DFT results

crystal, symmetry, system, theory, remark, result, measured
InB3N3Sb, P3m1, -, rev-vdW-DF2, -, N(E) within ~0.2 eV of EF 0.091 states/eV per atom, -
Cu₅Co₂Ni₅, C2/m, -, PBEsol, -, average nearest-neighbor distance at the 12-coordinate Cu site 2.481 angstrom, -
MgHgS₂, C2/c, -, MACE-MPA-0+D3(BJ) (machine-learned potential), -, mean atomic volume 21.2 A^3/atom, -
Ti6ZnSn, P4/mmm, -, vdW-DF3-opt1, -, N(E) within ~0.4 eV of EF 1.343 states/eV per atom, -
Ti₂MoSi₂, P4/mbm, -, PBEsol+SOC, -, N(E) within ~0.2 eV of EF 0.422 states/eV per atom, -
VZrInAl, P4mm, -, r2SCAN, -, N(E) within ~0.2 eV of EF 0.602 states/eV per atom, -
Ti₃Ag₂Al, P4/mmm, -, PBEsol, -, N(E) within ~0.2 eV of EF 1.110 states/eV per atom; Hill shear modulus 50.64 GPa; modulus of elasticity (Hill average) 134.0 GPa; C11 161.9 GPa; C12 107.2 GPa; C13 103.2 GPa, -
LiTaSe₂, P6₃/mmc, on the lattice of LiTaS2, HSE06@PBE, -, theoretical electronic band gap 1.02 eV, -
MoOBrCl3, P1, -, rev-vdW-DF2, doubtful, mh* (harmonic average over directions) 2.412 m_e, -
Fe₄Pt₃Co, C2/m, -, PBEsol+DMFT, -, largest local d moment surviving at long times in the paramagnet 2.436 Bohr magnetons; largest instantaneous d-shell magnetic moment 2.723 Bohr magnetons, -
Li4CaBi2, R-3m, -, PBEsol, -, "theoretical direct gap Eg,dir 0.937 eV", -
C2H6N10S2, P-1, at 6 GPa, PET-OMat-S+D3(BJ) (machine-learned potential), -, lowest optical-branch frequency at the BZ center (negative for an imaginary mode) 104.8 1/cm, -
CaAu₂, P6/mmm, -, PET-OMat-S (machine-learned potential), -, mean atomic volume 23.2 A^3/atom, CaAu2 (Imma): volume 21.88 Å³/atom (diffraction)
HgB₂GeO₆, R3̄, -1.5% biaxial strain in the (11-20) plane, r2SCAN, -, mean atomic volume 9.9 A^3/atom, -
HfTi₄S₁₀, P3̄m1, -, HSE06+D3(BJ), -, theoretical electronic band gap 0.87 eV, -
Fe₂Pt₂CoNi₂, C2/m, on the lattice of Fe2Pt2PdNi2, PBEsol+DMFT, -, largest local d moment surviving at long times in the paramagnet 2.598 Bohr magnetons; largest instantaneous d-shell magnetic moment 2.819 Bohr magnetons, -
CoNiInSb, Pmma, +3% biaxial strain in the (100) plane, HSE06, "doubtful: the cells may be in different spin or electronic states, so their differences needn't come from the stated change", magnetic moment per atom 0.35 μB per atom, -
Be₄FeGe, F4̄3m, -, PET-OMat-S (machine-learned potential), -, mean atomic volume 9.0 A^3/atom, -
PtNiGeSi, P4mm, -, HSE06, -, theoretical electronic band gap 0.00 eV, -
AgCuAu₃Sn₃, P3m1, -, r2SCAN, -, a-axis length 4.228 angstrom; lattice parameter c 10.96 angstrom; D_calc 10.95 g/cm3; average nearest-neighbor distance 2.721 angstrom; minimum first-shell distance around Ag 2.805 angstrom; maximum distance from Ag to its first-shell neighbors 2.814 angstrom, -
PbSi4O9, C2, -, r2SCAN+rVV10, doubtful, CBM effective mass 1.32 m_e, -
MoCo₅Si₄, P4/mmm, -, MACE-MPA-0 (machine-learned potential), without LO-TO splitting, ω_max(Γ) 421 1/cm, -
CaCu₂In₂S₅, P1, -, PBEsol, -, mean atomic volume 22.3 A^3/atom, -
MnRh2Ga, Fm-3m, -, OFR2, -, ΔEf -0.55 eV/atom, -
W2CoAg, Pmm2, -, PBEsol+DMFT, -, largest local d moment surviving at long times in the paramagnet 0.264 Bohr magnetons; largest instantaneous d-shell magnetic moment 1.518 Bohr magnetons; mass enhancement factor 1.222, -
FeAu₂In, Pmmm, -, HSE03, -, N(E) within ~0.4 eV of EF 0.290 states/eV per atom; maximum site-projected spin moment 3.268 Bohr magnetons, -
SrLa₂HfO₆, R3̄, -, LAK, doubtful: it includes the strain energy of another functional's geometry, ΔEf -3.69 eV/atom, -
La₂NOCl, P3m1, -, PBEsol, -, "theoretical direct gap Eg,dir 2.445 eV", -
Co₂PdCu₂, C2/m, spins parallel, r2SCAN, -, magnetic moment per atom 0.76 μB per atom, -
LuScGe₂O₇, C2, -, LDA, doubtful: it includes the strain energy of another functional's geometry, ΔEf -2.86 eV/atom, -
PtZr₃S₆Se₂, R3̄m, -, r2SCAN50, -, "theoretical direct gap Eg,dir 3.451 eV", -
MnN₂Se₂, P3̄m1, -3% biaxial strain in the (0001) plane, HSE06, -, N(E) within ~0.2 eV of EF 0.124 states/eV per atom; spin polarisation of the electronic states near the Fermi level 88.15 %; maximum site-projected spin moment 3.598 Bohr magnetons, -